DFT results

| Crystal | Space group | expt. | Method | Remark | Result |
|---|---|---|---|---|---|
| AgS3 | C2 | - | HSE06 | - | calculated smallest valence-to-conduction band separation at the same k-point 1.82 eV; calculated E_gap with SO coupling 1.75 eV |
| orthorhombic CdZn2S3 | Cmc2_1 | - | HSE06 | - | calculated smallest valence-to-conduction band separation at the same k-point 2.86 eV; volumetric mass density 4.34 g cm⁻³; energy relative to competing phases 5 meV atom⁻¹ |
| tetragonal AgPN2 | I-42d | - | r²SCANh | - | calculated smallest valence-to-conduction band separation at the same k-point 3.96 eV; calculated E_gap with SO coupling 3.12 eV; volumetric mass density 6.32 g cm⁻³; energy relative to competing phases 102 meV atom⁻¹ |
| In8Se7S5 | Imm2 | - | HSE06 | - | calculated smallest valence-to-conduction band separation at the same k-point 1.54 eV |
| Lu2Ti2O5Se2 | Cmmm | - | HSE06 | - | calculated smallest valence-to-conduction band separation at the same k-point 1.41 eV |
| monoclinic TiV2O7 | C2/c | - | HSE06 | - | calculated smallest valence-to-conduction band separation at the same k-point 3.70 eV |
| orthorhombic Cu2ThTi2O7 | Pnnm | - | HSE06 | - | calculated smallest valence-to-conduction band separation at the same k-point 2.01 eV; calculated E_gap with SO coupling 2.00 eV; volumetric mass density 6.29 g cm⁻³; energy relative to competing phases 46 meV atom⁻¹ |
| monoclinic CaTa2F12 | P2_1 | - | HSE06 | - | calculated smallest valence-to-conduction band separation at the same k-point 8.76 eV |
| tetragonal Ag2CuPSe4 | I-4 | - | HSE06 | - | calculated smallest valence-to-conduction band separation at the same k-point 1.29 eV; calculated E_gap with SO coupling 1.22 eV |
| Mg3CdTe4 | I-42m | Mg3CdTe4 (alloy, F-43m): band gap = 2.8 eV (film) | HSE06+D3 | - | calculated smallest valence-to-conduction band separation at the same k-point 3.00 eV; calculated E_gap with SO coupling 2.71 eV; volumetric mass density 4.45 g cm⁻³; energy relative to competing phases 53 meV atom⁻¹ |
| monoclinic FrLiAl4Sb2Te4 | C2 | - | HSE06 | - | calculated smallest valence-to-conduction band separation at the same k-point 2.12 eV; calculated E_gap with SO coupling 1.88 eV |
| monoclinic In2GeTe6 | C2/c | - | r²SCANh | - | calculated smallest valence-to-conduction band separation at the same k-point 1.56 eV; volumetric mass density 4.80 g cm⁻³; energy relative to competing phases 89 meV atom⁻¹ |
| PdGe4O4 | F-43m | - | HSE06 | - | calculated smallest valence-to-conduction band separation at the same k-point 3.55 eV |
| trigonal Pr4O5Te | P-3m1 | - | HSE06 | 4f levels left out | calculated smallest valence-to-conduction band separation at the same k-point 2.00 eV; calculated E_gap with SO coupling 1.43 eV |
| Ga2Nb11O18 | P-1 | - | HSE06 | - | calculated smallest valence-to-conduction band separation at the same k-point 0.62 eV |
| tetragonal potassium tetraperoxotantalate (K3Ta(O2)4) | I-42m | - | PBE0 | - | calculated smallest valence-to-conduction band separation at the same k-point 6.33 eV; volumetric mass density 3.78 g cm⁻³; energy relative to competing phases 119 meV atom⁻¹ |
| CoBO3 | R-3c | - | HSE06 | - | calculated smallest valence-to-conduction band separation at the same k-point 3.34 eV |
| orthorhombic IrSiTe | Pbca | - | HSE06 | - | calculated smallest valence-to-conduction band separation at the same k-point 1.05 eV; calculated E_gap with SO coupling 0.96 eV |
| monoclinic NaBiNiTeO6 | P2_1 | - | r²SCANh | - | calculated smallest valence-to-conduction band separation at the same k-point 3.83 eV; volumetric mass density 7.23 g cm⁻³; energy relative to competing phases 45 meV atom⁻¹ |
| monoclinic Sr3Sn2Se5 | C2/m | - | HSE06 | - | calculated smallest valence-to-conduction band separation at the same k-point 2.25 eV; calculated E_gap with SO coupling 2.11 eV |
| Ga2S3 | Imm2 | Ga2S3 (Cc): band gap = 3.2 eV, density = 3.6 g/cm³ | HSE06 | - | calculated smallest valence-to-conduction band separation at the same k-point 2.69 eV; volumetric mass density 3.51 g cm⁻³; energy relative to competing phases -23 meV atom⁻¹ |
| 3R-copper aluminum oxide | - | - | HSE06 | - | calculated smallest valence-to-conduction band separation at the same k-point 3.97 eV |
| monoclinic scandium vanadate (ScVO4) | C2/m | ScVO4 (I41/amd): optical gap = 3.49 eV (77 K, lowest band of the luminescence excitation spectrum) | HSE06 | - | calculated smallest valence-to-conduction band separation at the same k-point 4.41 eV |
| orthorhombic BaPoO3 | Pnma | - | HSE06 | - | calculated smallest valence-to-conduction band separation at the same k-point 0.45 eV; calculated E_gap with SO coupling 1.04 eV |